First-principles data

At the GGA-PBE level, GeCdZn$_4$O$_6$ [Cm, no. 8] shows a density of 5.516 g/cm³, a mean distance to the nearest neighbour of 1.985 Å, a lattice constant a of 12.85 Å, a lattice constant b of 3.315 Å, a lattice constant c of 8.125 Å and a β of the conventional cell of 109.2 °.

According to GGA-PBEsol, CuNb [Pm$\bar{3}$m, no. 221] has a density of 8.815 g/cm³, a mean distance to the nearest neighbour of 2.675 Å, a lattice constant a of 3.089 Å and a mean distance from the Nb site to its 8 nearest neighbours of 2.675 Å.

At the GGA-PBEsol level, AgTlSe$_2$ [I4$_1$/amd, no. 141] shows a density of 8.629 g/cm³, a mean distance to the nearest neighbour of 2.724 Å, a lattice constant a of 5.650 Å, a lattice constant c of 11.34 Å and a shortest distance from Ag to another atom of 2.689 Å.

At the GGA-PBEsol level, Zn2NbAsO7 [C2/m] shows a density of 4.880 g/cm³, a mean distance to the nearest neighbour of 1.817 Å, a lattice constant a of 10.72 Å, a lattice constant b of 8.634 Å, a lattice constant c of 6.570 Å and a β of the conventional cell of 113.3 °.

At the GGA-PBEsol level, BiNbAs2I2 [Imm2] shows a density of 6.253 g/cm³, a mean distance to the nearest neighbour of 2.710 Å, a lattice constant a of 7.697 Å, a lattice constant b of 8.672 Å, a lattice constant c of 11.23 Å and a mean distance from the Bi site to its 3 nearest neighbours of 2.817 Å.

At the GGA-PBE level, γ-TiAl [P4/mmm, no. 123] shows a density of 3.831 g/cm³, a mean distance to the nearest neighbour of 2.824 Å, a lattice constant a of 2.824 Å, a lattice constant c of 4.069 Å and a mean distance from the Ti site to its 12 nearest neighbours of 2.842 Å. Experiment gives TiAl (tetragonal P4/mmm) a = 2.831, c = 4.067 Å (phase in multiphase Ta-doped Ti-Al alloy, XRD Rietveld refinement). Experiment gives TiAl (γ, L1_0, P4/mmm) a density of 3.837 g/cm³.

According to GGA-PBEsol, La2MgGe3Si3 [Amm2] has a density of 5.244 g/cm³, a mean distance to the nearest neighbour of 2.587 Å, a lattice constant a of 4.217 Å, a lattice constant b of 4.057 Å, a lattice constant c of 22.37 Å and a mean distance from the Mg site to its 5 nearest neighbours of 2.577 Å.

According to GGA-PBE, ordered Sc$_{0.5}$Ga$_{0.25}$Al$_{0.25}$N [Pmm2, no. 25] has a density of 4.172 g/cm³, a mean distance to the nearest neighbour of 2.006 Å, a lattice constant a of 3.473 Å, a lattice constant b of 4.465 Å, a lattice constant c of 6.227 Å and a mean distance from the Sc site to its 5 nearest neighbours of 2.163 Å.

At the GGA-PBE level, TiO [Pm$\bar{3}$m, no. 221] shows a density of 4.682 g/cm³, a mean distance to the nearest neighbour of 2.040 Å, a lattice constant a of 4.081 Å and a mean distance from the Ti site to its 4 nearest neighbours of 2.040 Å. As measured, TiO (cubic NaCl type, Fm-3m) has a density of 4.88 g/cm³.

According to GGA-PBE, Zr$_3$NbN$_4$ [Pm$\bar{3}$m, no. 221] has a density of 7.441 g/cm³, a mean distance to the nearest neighbour of 2.276 Å, a lattice constant a of 4.552 Å and a mean distance from the Zr site to its 6 nearest neighbours of 2.276 Å.

At the GGA-PBE level, AgSn [Pmmn, no. 59] shows a density of 8.350 g/cm³, a mean distance to the nearest neighbour of 2.998 Å, a lattice constant a of 3.239 Å, a lattice constant b of 4.053 Å, a lattice constant c of 6.863 Å and a mean distance from the Sn site to its 12 nearest neighbours of 3.263 Å.

According to GGA-PBEsol, Co$_3$Mn [Pm$\bar{3}$m, no. 221] ((001) biaxial strain, ε = +0.5%) (remark: doubtful) has a density of 9.529 g/cm³, a mean distance to the nearest neighbour of 2.422 Å, a shortest distance from Mn to its first shell of neighbours of 2.422 Å, a longest distance from Mn to its first shell of neighbours of 2.434 Å and a strain normal to the (001) plane of -0.465 %.

At the r²SCAN level, cristobalite-type GeO$_2$ [P4$_1$2$_1$2, no. 92] shows a density of 3.948 g/cm³, a mean distance to the nearest neighbour of 1.749 Å, a lattice constant a of 4.980 Å, a lattice constant c of 7.099 Å and a shortest distance from Ge to another atom of 1.749 Å. Experiment gives GeO2 (P41212) a = 4.99, c = 7.06 Å (α-cristobalite type). Experiment gives GeO2 (phase not stated) a density of 4.25 g/cm³.

According to r²SCAN, griceite (LiF) has a density of 2.735 g/cm³, a mean distance to the nearest neighbour of 1.989 Å, a lattice constant a of 3.979 Å and a mean distance from the F site to its 6 nearest neighbours of 1.989 Å. Experimentally, it has a density of 2.646 g/cm³ (single crystal) and a = 4.02 Å (sodium chloride structure, 298 K).

At the GGA-PBE level, Ge$_2$HfN$_4$ [R3m, no. 160] shows a density of 7.778 g/cm³, a mean distance to the nearest neighbour of 1.993 Å, a lattice constant a of 6.075 Å, a lattice constant c of 15.22 Å and a mean distance from the Hf site to its first shell of neighbours of 2.117 Å.

At the GGA-PBEsol level, Pb$_2$ZrSiO$_6$ [P4mm, no. 99] shows a density of 8.461 g/cm³, a mean distance to the nearest neighbour of 2.024 Å, a lattice constant a of 3.995 Å, a lattice constant c of 7.743 Å and a mean distance from the Si site to its 6 nearest neighbours of 1.899 Å.

According to GGA-PBEsol, Cd2Zn3O5 [R3m] has a density of 6.176 g/cm³, a mean distance to the nearest neighbour of 2.002 Å, a lattice constant a of 3.331 Å, a lattice constant c of 42.05 Å and a mean distance from the Cd site to its 4 nearest neighbours of 2.168 Å.

At the DFT-LDA level, ordered Ti$_{0.5}$Hf$_{0.5}$Si [Pmmm, no. 47] shows a density of 7.691 g/cm³, a mean distance to the nearest neighbour of 2.661 Å, a lattice constant a of 3.707 Å, a lattice constant b of 3.819 Å, a lattice constant c of 4.309 Å and a mean distance from the Hf site to its 12 nearest neighbours of 2.794 Å.

According to GGA-PBEsol, A15 Zr$_3$Hg has a density of 9.339 g/cm³, a mean distance to the nearest neighbour of 2.844 Å, a lattice constant a of 5.525 Å and a mean distance from the Hg site to its 12 nearest neighbours of 3.089 Å. In the lab, it shows a = 5.559 Å (A15).

At the GGA-PBE level, Nb4N5 [I4/m] shows a density of 7.203 g/cm³, a mean distance to the nearest neighbour of 2.117 Å, a lattice constant a of 6.886 Å, a lattice constant c of 4.294 Å and a mean distance from the Nb site to its 6 nearest neighbours of 2.167 Å. Experiment gives it a = 6.853, c = 4.27 Å (powder).

According to GGA-PBEsol, CoAgCu$_4$ [Pm, no. 6] has a density of 9.601 g/cm³, a mean distance to the nearest neighbour of 2.507 Å, a lattice constant a of 4.475 Å, a lattice constant b of 2.574 Å, a lattice constant c of 6.322 Å and a β of the conventional cell of 91.05 °.

At the GGA-PBEsol level, ZnCdAsCl [P$\bar{6}$m2, no. 187] shows a density of 4.932 g/cm³, a mean distance to the nearest neighbour of 2.633 Å, a lattice constant a of 4.560 Å, a lattice constant c of 5.388 Å and a mean distance from the Zn site to its 5 nearest neighbours of 2.657 Å.

At the PBE+D3(BJ) level, B$_4$N$_3$Sb [Imm2, no. 44] shows a density of 3.221 g/cm³, a mean distance to the nearest neighbour of 1.493 Å, a lattice constant a of 2.654 Å, a lattice constant b of 12.91 Å, a lattice constant c of 6.233 Å and a mean distance from the Sb site to its 3 nearest neighbours of 2.289 Å.

At the rVV10 level, CdSiP2 [P3m1] shows a density of 3.735 g/cm³, a mean distance to the nearest neighbour of 2.325 Å, a lattice constant a of 3.937 Å, a lattice constant c of 6.706 Å and a mean distance from the Cd site to its 3 nearest neighbours of 2.498 Å. Experiment gives CdSiP2 (chalcopyrite, I-42d) a density of 4 g/cm³.